1. La3Ga2Ge4 [C2/m]: PET-MAD-S 1.6 (machine-learned potential) compression modulus 57 GPa
2. Ti2PBi [P63/mmc, no. 194]: GGA-PBEsol compression modulus 114 GPa
3. Ga5PNAs2Sb [Cm, no. 8]: PET-OMAD-S (machine-learned potential) compression modulus 74 GPa
4. Zr3Ti3Ge2Si [P-62m, no. 189]: GGA-PBEsol compression modulus 142 GPa
5. Ta3Se4 [P63/m, no. 176]: GGA-PBEsol compression modulus 90 GPa
6. Pt4Cu3AgBi8 [P-3m1, no. 164]: PET-MAD-S 1.6 (machine-learned potential) compression modulus 80 GPa
7. Ti4Co3Pd [R-3m, no. 166]: MACE-MPA-0 (machine-learned potential) compression modulus 154 GPa
8. RbCdInI5Br [P1, no. 1]: r²SCAN compression modulus 12 GPa
9. Sc3In2Se6 [C2/m]: SevenNet-0 (machine-learned potential) compression modulus 29 GPa
10. Mo2Mn3Co [R-3m]: r²SCAN compression modulus 302 GPa
11. AlAsO4 (aluminum arsenate) [Cmmm, no. 65]: MACE-MPA-0 (machine-learned potential) compression modulus 203 GPa [experimental value: AlAsO4 (low-quartz type, P3121): bulk modulus 36 GPa (single crystal, single-crystal X-ray diffraction in diamond-anvil cell)]
12. Pt2AuGa2 [P4/mbm]: PET-MAD-S 1.6 (machine-learned potential) compression modulus 149 GPa
13. LiCuZnHfS4 [P222]: GGA-PBEsol compression modulus 62 GPa
14. Ba3Al4 [Immm, no. 71]: GGA-PBEsol compression modulus 26 GPa
15. Ca2NbN3 [C2/c, no. 15]: PET-OMat-S (machine-learned potential) compression modulus 117 GPa
16. Hf7TiC8 [C2/m]: PET-MAD-S 1.6 (machine-learned potential) compression modulus 222 GPa
17. PtPd2Ag6 [C2/m, no. 12]: GGA-PBEsol compression modulus 151 GPa
18. CdSiP2 [I-42d]: SevenNet-0 (machine-learned potential) compression modulus 69 GPa [experimental value: bulk modulus 97 GPa (chalcopyrite)]
19. Ba3Sr3Ir3Al2Ga [Cm]: r²SCAN compression modulus 25 GPa
20. VMoIr6 [P-6m2, no. 187]: MACE-MPA-0 (machine-learned potential) compression modulus 369 GPa
21. BaZnInGa2 [Imm2, no. 44]: GGA-PBEsol compression modulus 51 GPa
22. LaCo2Zn5 [Immm, no. 71]: GGA-PBEsol compression modulus 88 GPa
23. TaNbC [Pmc21]: PET-OMat-S (machine-learned potential) compression modulus 238 GPa
24. YScZnIn [P42/mmc, no. 131]: r²SCAN compression modulus 69 GPa